First-principles data

At the PBE level, Al₂Ga₂P₃As (Pm) (-1.6% uniaxial strain parallel to [100]) shows a harmonic mean of the directional hole effective masses of 0.304 m_0, an E_strain of 2.670 meV/atom and a uniaxial stress (tension positive) of -2.462 GPa.
At the rSCAN level, CsCl-type rhodium aluminide (under an applied pressure of 12 GPa) shows a DOS near E_F (about ±0.2 eV) of 0.227 states/eV per atom and an average band velocity magnitude at E_F of 6.467 10⁵ m/s.
According to r2SCAN, Li2SO4 (Fddd) (remark: doubtful) has a harmonic mean of the directional hole effective masses of 4.564 m_0.
At the PBEsol level, an atomically thin sheet of iron monosulfide (uniaxially strained in-plane by -0.75%, normal to a shortest lattice vector) shows an E_vac − E_F of 4.9 eV.
According to MACE-MPA-0 (machine-learned potential), La₃YN (Pm-3m) has a ΔE_f of -0.5 eV/atom.
At the PBEsol level, SrZnOsO₄ (I4mm) (under an applied pressure of 6 GPa) shows a DOS near E_F (about ±0.2 eV) of 0.419 states/eV per atom.
According to PBE, PbZnSeTe (R3m) has a ρ_calc of 6.713 g/cm3, a mean distance to the closest neighbouring atom of 2.781 Å, a lattice parameter a of 4.290 Å, a lattice constant c of 22.30 Å and an average Zn-site bond length (6 nearest neighbors) of 3.000 Å.
According to PBE+U, La₄FeZnO₈ (P1) has a ΔE_f of -3.2 eV/atom.
At the PET-OMat-S (machine-learned potential) level, ZrMo₃Fe₃Si₆ (Cmm2) (remark: not the ground state) shows a ΔE_f of -0.3 eV/atom.
According to BLYP+D3, ordered Sn₀.₇₅Ge₀.₂₅O₂ (Pmm2) (remark: doubtful: it includes the strain energy of another functional's geometry) has a ΔE_f of -1.5 eV/atom.
According to PBE, Mn₂OS (P-6m2) (under an applied pressure of 10 GPa) has a net magnetization of 1.3 μB per atom.
According to PET-OMAD-S (machine-learned potential), Ge2SiC (P-6m2) (remark: doubtful: it includes the strain energy of another functional's geometry) has a ΔE_f of 1.3 eV/atom.
According to PET-OMat-S (machine-learned potential), CoAg3Cu2 (P4mm) (at 3 GPa) has an average volume per atom of 14 Å^3/atom.
At the r2SCAN level, BaAl₂HfO₆ (I-42m) shows an average volume per atom of 11 Å^3/atom.
As measured, SnO2 (P42/mnm) has a band gap of 3.6 eV (n-type). According to PBEsol, tin(IV) oxide (P6₂22) has a calculated band gap E_g of 2.1 eV.
According to PBE+D3(BJ), Sb₂Se₂Te (R-3m) (-1% equibiaxial strain in (0001)) (remark: without LO-TO splitting) has a highest optical phonon frequency at Γ of 197 cm⁻¹.
According to PBE, HfGe₂NbO₈ (C222) has a DOS near E_F (about ±0.4 eV) of 0.240 states/eV per atom.
At the PET-OMat-S (machine-learned potential) level, ordered GaP₀.₈₇₅Sb₀.₁₂₅ (Cm) shows a Hill shear modulus of 43.10 GPa, an E_VRH of 106.8 GPa, a VRH Poisson's ratio of 0.239, a Vickers hardness (empirical model) of 6.508 GPa, a longitudinal sound velocity v_l (polycrystalline) of 5.441 km/s and a shear sound speed (polycrystalline) of 3.186 km/s.
At the LDA level, ScGe₂SbS₅ (P3m1) shows an average volume per atom of 20 Å^3/atom.
Measurements on Mn3GaN (Pm-3m) find a volume of 11.85 Å³/atom (diffraction). At the PBEsol level, manganese gallium nitride (Pm-3m) shows an average volume per atom of 10 Å^3/atom.
As measured, unstrained BaTiO3 (P4mm) has an electron mass of 6.5 m_e. According to SCAN, cubic barium titanium oxide (-1.2% equibiaxial strain in (001)) has an electron effective mass of 0.63 m_0.
At the PBEsol level, Hg₃Al (I4/mmm) shows a ΔE_f of 0.1 eV/atom.
In the lab, CrVO4 (Cmcm) shows a volume of 11.38 Å³/atom (diffraction). At the PBE level, CrVO4 (Cmmm) (started as Cmmm) shows an average volume per atom of 10 Å^3/atom.
According to PBE, MgAg₂In (Fm-3m) has an incompressibility of 68 GPa.